(0 0 1) InGaTe<sub>3</sub> surface (space group P2<sub>1</sub>/c, #14), 22.1 Å film by LDA => ionization potential (IP) 5.20 eV
(0 1 0) Y<sub>2</sub>RhSi<sub>2</sub> surface (space group C2/m, #12), 8.3 Å film by HSE06 (remark: doubtful: it includes the strain energy of another functional's geometry) => surface energy γ 1.78 J/m^2
Lu3NiGa2InGe2 (space group Amm2) by PBEsol => ΔE<sub>f</sub> -0.59 eV atom⁻¹
TiTa<sub>2</sub>Mo<sub>5</sub> (space group I4/mmm, #139), neutral Ti<sub>Mo</sub> center (next to 8 Mo), 32-atom cell by BEEF-vdW => mean density of states in a window of roughly ±0.4 eV centred on E<sub>F</sub> 0.916 states/eV per atom
Mg5Sc3 (space group I4/mmm), (100) surface, 5.0 Å film by r²SCAN => surface energy γ 1.00 J/m^2
Ca<sub>2</sub>MgPt<sub>4</sub>Si<sub>3</sub> (space group P-4m2, #115), neutral V<sub>Si</sub> center (5-fold site), 30-atom cell, from the pure elements by MS-B86bl => defect formation energy 2.10 eV
(10-10) CaVGe<sub>3</sub> surface (space group P6<sub>3</sub>/mmc, #194), 10.6 Å film by HSE06 => workfunction 4.10 eV
MgAgF<sub>4</sub> (space group P2<sub>1</sub>/c, #14), neutral H<sub>i</sub> center, 24-atom cell, from the pure elements by MACE-MPA-0 (machine-learned potential) => defect formation energy -1.66 eV
Cu<sub>9</sub>SbAs<sub>2</sub>S<sub>12</sub> (space group I-42m, #121), P<sub>As</sub> center, 1 in 4 by LDA (remark: doubtful: it includes the strain energy of another functional's geometry) => ΔE<sub>sub</sub> -0.58 eV
Ga<sub>2</sub>Al<sub>3</sub>N<sub>5</sub> (space group Imm2, #44), Sn<sub>Al</sub> center (site 2 of 2), 1 in 15 by HSE06 => theoretical largest gap near E<sub>F</sub> 3.829 eV, theoretical HOMO-LUMO energy gap ΔE<sub>HL</sub> 0.000 eV; vs measured: Al0.6Ga0.4N (alloy, wurtzite, P63mc): band gap 4.72 eV (film, 295 K, optical transmission)
KCNS (space group Pbcm), neutral S vacancy, 32-atom cell, from the pure elements by r²SCAN => defect formation energy 1.41 eV
(1 0 1) Pt<sub>2</sub>Ag<sub>3</sub> surface (space group I4/mmm, #139), 8.3 Å film by EAM (force field) => surface energy γ 1.66 J/m^2
(1 0 0) ZrPd<sub>5</sub>Ag<sub>2</sub> surface (space group I4/mmm, #139), 4.0 Å film by HSE06 => theoretical band-gap energy 0.00 eV
Pt3GeBi5, (10-10) film, about 11 Å thick (on the ordered crystal's own axes), with As for the outermost Bi by HSE06 (remark: doubtful: this k-mesh is coarse for a metal) => workfunction 4.75 eV
Al2SeSTe (space group Cc) by WC (remark: doubtful: it includes the strain energy of another functional's geometry) => E<sub>mix</sub> (ref. Al<sub>2</sub>Se<sub>2</sub>Te and Al<sub>2</sub>S<sub>2</sub>Te, both I41md) 0.155 meV/atom
BiCo<sub>2</sub>F<sub>9</sub> (space group P321, #150) by optPBE-vdW (remark: not the ground state) => mean density of states in a window of roughly ±0.4 eV centred on E<sub>F</sub> 0.688 states/eV per atom, spin polarisation of the electronic states near the Fermi level -55.08 %, largest single-site spin moment (m<sub>max</sub>) 2.998 Bohr magnetons
(1 1 0) Si<sub>2</sub>CGe surface (space group Fmm2, #42), 8.1 Å film by r²SCAN => CBM depth below vacuum 4.55 eV
Cu<sub>2</sub>FeSnS<sub>4</sub> (space group P-42m, #111) by PBEsol => mean density of states in a window of roughly ±0.4 eV centred on E<sub>F</sub> 0.404 states/eV per atom, spin polarisation of the electronic states near the Fermi level -47.32 %, largest single-site spin moment (m<sub>max</sub>) 2.936 Bohr magnetons
WRh<sub>8</sub>, (110)-oriented film, about 11 Å thick ({100} on the underlying cubic axes) by LDA => workfunction 5.23 eV
(10-10) Mg<sub>6</sub>Pt<sub>2</sub>Ag surface (space group P-3m1, #164), 8.0 Å film by WC (remark: doubtful: it includes the strain energy of another functional's geometry) => surface energy γ 1.26 J/m^2
KPbBr<sub>3</sub> (space group Cmcm, #63) by PBEsol => m<sub>e</sub>* 0.46 mₑ
Sc<sub>2</sub>ZrCo<sub>3</sub> (space group P4/mmm, #123) by HSEsol => theoretical band-gap energy 0.00 eV
Al<sub>5</sub>As<sub>4</sub>Sb (space group Cm, #8), S<sub>As</sub> center (site 2 of 2), 1 in 12 by r²SCAN => theoretical largest gap near E<sub>F</sub> 1.095 eV, theoretical HOMO-LUMO energy gap ΔE<sub>HL</sub> 0.000 eV
Mg2Cr2O7 (space group C2/m) by HSEsol => theoretical band-gap energy 1.00 eV
Zr<sub>2</sub>Ru<sub>3</sub>NiGe<sub>3</sub> (space group Amm2, #38) by PET-OMat-S (machine-learned potential) => shear modulus (VRH average) 61.40 GPa, polycrystalline Young's modulus (Hill) 165.1 GPa, maximum zone-centre phonon frequency ω<sub>max</sub> of the modelled cell 280.2 cm^-1, Hill-averaged Poisson ratio 0.344, polycrystalline longitudinal sound velocity 5.389 km/s, transverse elastic wave velocity in the polycrystal 2.627 km/s
(11-20) Ti<sub>2</sub>Co<sub>3</sub>Al<sub>2</sub> surface (space group R3m, #160), 4.1 Å film by r²SCAN (remark: doubtful) => surface energy γ 1.78 J/m^2
(0 1 0) Ag<sub>2</sub>CdSiS<sub>3</sub>Te surface (space group Cm, #8), 3.9 Å film by PBEsol => theoretical minimum direct energy gap 1.899 eV
(1 1 0) SrCaO<sub>2</sub> surface (space group P4/mmm, #123), 22.3 Å film by TASK (remark: doubtful: the result may have an error that comes from the set-up or the analysis) => theoretical band-gap energy 3.28 eV
Cr<sub>7</sub>Se<sub>8</sub> (space group C2/m, #12), Br<sub>Se</sub> center (site 1 of 3), 1 in 16 by r²SCAN (remark: doubtful: it includes the strain energy of another functional's geometry) => ΔE<sub>sub</sub> 0.80 eV
ZrAu2Ga (space group Fm-3m) by GAM (remark: without LO-TO splitting) => highest Γ-point phonon frequency 162 cm^-1
Hf<sub>2</sub>Zr<sub>2</sub>NbS<sub>10</sub> (space group P3m1, #156), Se<sub>S</sub> center (site 4 of 10), 1 in 30 by HSE06+D3(BJ) => mean density of states in a window of roughly ±0.4 eV centred on E<sub>F</sub> 0.154 states/eV per atom
Ga3Al2As3PSb (space group C2) by GW (G0W0@r²SCAN) => theoretical band-gap energy 1.60 eV